DFT results

Compound, Space group, experimental value, Functional, Remark, V/N [Å^3/atom]
tetragonal BaAlSiF, "P4/nmm, tetragonal", -, DFT-r2SCAN, -, 21.8
tetragonal ordered KTa0.5Nb0.5O3, "I4mm, tetragonal", -, r2SCAN-L, -, 12.9
hexagonal Fe3S4, "P6_3/m, hexagonal", Fe3S4 (R-3m): volume = 17.13 Å³/atom (diffraction), PET-OMat-S (machine-learned potential), -, 15.9
monoclinic ordered In0.5Al0.5S0.25Se0.75, "Pm, monoclinic", -, rev-vdW-DF2, -, 26.4
tetragonal La2VAsO8, "I-4m2, tetragonal", -, DFT-PBEsol, -, 15.0
monoclinic Pb5Se5S, "C2/m, monoclinic", -, DFT-PBEsol, -, 28.3
tetragonal Au3Ag2, "P4/m, tetragonal", -, EAM (force field), -, 16.8
triclinic ordered Sn0.2Ge0.4Si0.4, "P1, triclinic", -, GFN1-xTB (tight binding), -, 24.6
rhombohedral FeCo2Ni4, "R3m, rhombohedral", -, DFT-PBEsol, -, 10.5
monoclinic CaPb2SnTeS3, "Pm, monoclinic", -, MACE-MPA-0 (machine-learned potential), -, 28.5
cubic Ni2SnO4, "Fd-3m, cubic", -, DFT-PBEsol, -, 11.0
orthorhombic Hf2NiSi3, "Fmmm, orthorhombic", -, DFT-r2SCAN, -, 15.3
monoclinic CaSb2O4, "C2/m, monoclinic", -, rVV10, -, 16.9
K2In2AsP, P-1, -, DFT-HSE06, -, 30.3
tetragonal In4Sn, "P4/nbm, tetragonal", -, DFT-r2SCAN, -, 27.9
tetragonal CsMgTlF4, "I4mm, tetragonal", -, DFT-PBEsol, -, 17.5
orthorhombic CoPS, "Pmn2_1, orthorhombic", -, DFT-PBEsol, -, 13.0
CaLa3Y4C16, I4mm, -, DFT-PBEsol, -, 14.8
tetragonal W3B2, "P4/mbm, tetragonal", -, DFT-r2SCAN, -, 11.5
Ag3AlGa2S6, P31m, -, TPSS, doubtful: this method may have relaxed the cell to another structure than the given one, 19.0
ZrPtGe, Pnma, "volume = 16.91 Å³/atom (295 K, diffraction)", DFT-r2SCAN, -, 17.1
tetragonal Ti5In4, "I4/mmm, tetragonal", -, DFT-PBEsol, -, 18.5
orthorhombic GaBP2, "Cmmm, orthorhombic", -, r2SCAN-L, -, 16.6
hexagonal Ca2Ag, "P-62m, hexagonal", -, DFT-PBEsol, -, 29.3